{"formula": "CsMg4PAs2", "sg": "P4/mmm, no. 123", "case": "+1% equibiaxial strain in (100)", "xc": "r²SCAN", "c-axis lattice parameter [angstrom]": 10.84, "ρ [g/cm3]": 3.181, "average nearest-neighbour interatomic distance [angstrom]": 2.789, "minimum first-shell distance around P [angstrom]": 2.750, "longest P bond length in the first coordination shell [angstrom]": 2.766, "(100) out-of-plane strain [%]": -0.274}
{"formula": "stannite Cu2ZnGeTe4", "case": "-0.75% [100] uniaxial strain", "xc": "r²SCAN", "c-axis lattice parameter [angstrom]": 12.02, "ρ [g/cm3]": 5.931, "average nearest-neighbour interatomic distance [angstrom]": 2.578, "minimum first-shell distance around Cu [angstrom]": 2.552, "longest Cu bond length in the first coordination shell [angstrom]": 2.553, "average transverse strain [%]": 0.265, "experiment": "unstrained Cu2ZnGeTe4 (stannite, I-42m): density 6.067 g/cm³ (300 K, X-ray); unstrained Cu2ZnGeTe4 (I-42m): c = 11.92 Å (powder)"}
{"formula": "Ba2V2Se2OF2", "sg": "I4/mmm, no. 139", "case": "+1.5% [100] uniaxial strain", "xc": "r²SCAN", "remark": "not the ground state; doubtful: two programs disagree under PBEsol", "c-axis lattice parameter [angstrom]": 18.87, "average nearest-neighbour interatomic distance [angstrom]": 2.495, "minimum first-shell distance around F [angstrom]": 2.632, "longest F bond length in the first coordination shell [angstrom]": 3.049, "average transverse strain [%]": -0.491}
{"formula": "SiSbH", "sg": "R3m, no. 160", "xc": "r2SCAN+D3(BJ)", "remark": "doubtful: two programs disagree under rev-vdW-DF2", "c-axis lattice parameter [angstrom]": 14.92}
{"formula": "RbCaSbCl6", "sg": "P312", "xc": "HSE", "remark": "doubtful: two programs disagree under PBEsol", "c-axis lattice parameter [angstrom]": 7.213}
{"formula": "CsKHfF6", "sg": "P312, no. 149", "xc": "r²SCAN", "remark": "doubtful: two programs disagree under PBEsol", "c-axis lattice parameter [angstrom]": 5.793, "⟨dNN⟩ (Hf site, 6-fold coordination) [angstrom]": 2.007}
{"formula": "ilmenite-type CaSnO3", "case": "-3% [11-20] uniaxial strain", "xc": "HSE", "c-axis lattice parameter [angstrom]": 15.44, "ρ [g/cm3]": 5.192, "average nearest-neighbour interatomic distance [angstrom]": 2.086, "minimum first-shell distance around Ca [angstrom]": 2.271, "longest Ca bond length in the first coordination shell [angstrom]": 2.502, "average transverse strain [%]": 1.073, "experiment": "unstrained CaSnO3 (R-3): a = 5.487, c = 15.287 Å (diffraction); unstrained CaSnO3 (perovskite type, Pnma): density 5.572 g/cm³ (X-ray cell volume)"}
{"formula": "ZnO", "case": "-2% equibiaxial strain in (10-10)", "xc": "HSE", "c-axis lattice parameter [angstrom]": 5.118, "ρ [g/cm3]": 5.767, "average nearest-neighbour interatomic distance [angstrom]": 1.967, "minimum first-shell distance around Zn [angstrom]": 1.967, "longest Zn bond length in the first coordination shell [angstrom]": 1.976, "(10-10) out-of-plane strain [%]": 2.157, "experiment": "ZnO (wurtzite, P63mc): c = 5.207 Å (bulk, unstrained); unstrained ZnO (P63mc): density 5.61 g/cm³ (bulk)"}
{"formula": "WFe3Si2", "sg": "P4/mmm", "case": "-0.75% uniaxial strain along [100]", "xc": "r²SCAN", "c-axis lattice parameter [angstrom]": 8.999, "ρ [g/cm3]": 10.25, "average nearest-neighbour interatomic distance [angstrom]": 2.380, "minimum first-shell distance around Fe [angstrom]": 2.323, "longest Fe bond length in the first coordination shell [angstrom]": 2.720, "average transverse strain [%]": 0.185}
{"formula": "Sr2AlNbO6", "sg": "I4/m, no. 87", "case": "-2.4% [110] uniaxial strain", "xc": "GGA-PBEsol", "c-axis lattice parameter [angstrom]": 7.837, "ρ [g/cm3]": 5.615, "average nearest-neighbour interatomic distance [angstrom]": 2.047, "minimum first-shell distance around Al [angstrom]": 1.852, "longest Al bond length in the first coordination shell [angstrom]": 1.932, "average transverse strain [%]": 0.650}
{"formula": "BTeF", "sg": "R3m, no. 160", "xc": "r2SCAN+D3(BJ)", "remark": "doubtful: two programs disagree under rev-vdW-DF2", "c-axis lattice parameter [angstrom]": 15.76}
{"formula": "chalcopyrite AgTlSe2", "sg": "I-42d, no. 122", "case": "-2.25% equibiaxial strain in (100)", "xc": "r²SCAN", "c-axis lattice parameter [angstrom]": 11.99, "ρ [g/cm3]": 6.753, "average nearest-neighbour interatomic distance [angstrom]": 2.646, "minimum first-shell distance around Se [angstrom]": 2.630, "longest Se bond length in the first coordination shell [angstrom]": 2.687, "(100) out-of-plane strain [%]": 3.393}
{"formula": "rhombohedral BaTiO3", "sg": "R3m, no. 160", "case": "+1% equibiaxial strain in (10-10)", "xc": "r²SCAN", "c-axis lattice parameter [angstrom]": 7.052, "ρ [g/cm3]": 5.882, "average nearest-neighbour interatomic distance [angstrom]": 2.063, "minimum first-shell distance around Ba [angstrom]": 2.783, "longest Ba bond length in the first coordination shell [angstrom]": 2.990, "(10-10) out-of-plane strain [%]": -0.639, "experiment": "unstrained BaTiO3 (P4mm): density 5.9 g/cm³ (single crystal, given as specific gravity); unstrained BaTiO3 (R3m): a = 5.655, c = 6.955 Å (diffraction)"}
{"formula": "LiBeAs", "sg": "P4/nmm, no. 129", "case": "-3% equibiaxial strain in (100)", "xc": "GGA-PBEsol", "c-axis lattice parameter [angstrom]": 5.968, "ρ [g/cm3]": 3.751, "average nearest-neighbour interatomic distance [angstrom]": 2.363, "minimum first-shell distance around As [angstrom]": 2.272, "longest As bond length in the first coordination shell [angstrom]": 2.321, "(100) out-of-plane strain [%]": 0.589, "experiment": "unstrained LiBeAs (P4/nmm): a = 3.749, c = 6.219 Å (diffraction); unstrained LiBeAs (ZrSiS type, P4/nmm): density 3.41 g/cm³ (single crystal)"}
{"formula": "CsInW2O8", "sg": "P-3m1", "case": "-1% biaxial strain in the (10-10) plane", "xc": "r²SCAN", "c-axis lattice parameter [angstrom]": 8.040, "ρ [g/cm3]": 5.112, "average nearest-neighbour interatomic distance [angstrom]": 1.917, "minimum first-shell distance around In [angstrom]": 2.125, "longest In bond length in the first coordination shell [angstrom]": 2.131, "(10-10) out-of-plane strain [%]": 0.628}
{"formula": "Tl2WO4", "sg": "I-42m, no. 121", "xc": "HSE", "remark": "doubtful: two programs disagree under PBEsol", "c-axis lattice parameter [angstrom]": 9.175}